Formula; Symmetry; Case; Theory; Remark; Result; expt.
CoNi3Se4; P-43m; (110) plane strained biaxially by -1.5%; mBEEF; -; net magnetic moment μ 0.15 μB per atom; -
C13H12N2O2; P-1; (001) plane strained biaxially by +0.8%; DFT (LDA); -; calculated bandgap energy 2.16 eV; -
CCd2LaOs2; P4/mmm; -; r2SCAN+SOC; -; formation energy 0.08 eV per atom; -
C4H8N3O4As; P1; 1 GPa; N12; doubtful; hole conductivity effective mass (directional harmonic mean) 4.874 mₑ; -
Pt2Re2Se5Te3; P3m1; -; GAM; -; "N(E) within ~0.4 eV of EF 0.643 states/eV per atom; degree of spin polarisation around EF 8.63 %"; -
Fe13Ge3; Pm-3m; -; DFT-HSE06; -; "N(E) within ~0.4 eV of EF 0.338 states/eV per atom; degree of spin polarisation around EF -31.36 %; maximum spin magnetic moment on a single atom 3.116 μ_B"; -
Ge4Ni4Ti3; Immm; (001) plane strained biaxially by -1%; DFT-r2SCAN; -; "largest Ti–ligand distance in the first coordination shell 2.776 Å; perpendicular strain ε⊥ along the (001) normal 0.684 %"; -
As4Nb3Ta; Cm; using the TaNb3P4 cell parameters; DFT-r2SCAN; -; "mean NN distance 2.538 Å; mean distance d_avg of the 6 nearest atoms from the As site 2.539 Å"; -
CaSeTeZn; R3m; -; WC; without LO-TO splitting; highest phonon wavenumber at q = 0 (without LO–TO splitting) 247 cm-1; -
C4MoSi2Ta; P3m1; -; DFT-r2SCAN; -; B0 215 GPa; -
N2Sc3Y; P63/mmc; -; PET-OMat-S (machine-learned potential); without LO-TO splitting; highest phonon wavenumber at q = 0 (without LO–TO splitting) 506 cm-1; -
AlCo4Ga3; R-3m; 4.5 GPa; HSEsol; -; average volume per atom 10.8 Å³ per atom; -
A15 PtV3; -; -2% uniaxial strain parallel to [111]; DFT-PBEsol; -; average volume per atom 13.4 Å³ per atom; unstrained PtV3 (Pm-3n): volume = 13.95 Å³/atom (diffraction)
MgNa2Se4Sn; I-4; -; PET-OMat-S (machine-learned potential); doubtful: it relaxed to a cell whose proportions differ from the given one's by over 8%; "Hill shear modulus 8.37 GPa; VRH-averaged elastic modulus E 22.54 GPa; C11 42.55 GPa; C12 21.68 GPa; C13 21.93 GPa; C33 22.44 GPa"; -
GaBrF; P-1; -; G0W0+BSE; -; "lowest direct exciton binding energy 0.539 eV; lowest bright exciton energy 3.909 eV; RI at 589 nm (incl. excitons) 2.081"; -
21H-SiC; P3m1; +3% biaxial strain in the (0001) plane, other dimensions held; DFT-PBEsol; without LO-TO splitting; highest phonon wavenumber at q = 0 (without LO–TO splitting) 913 cm-1; unstrained SiC (3-layer polytype, F-43m): highest zone-centre phonon = 795 cm⁻¹ (Raman)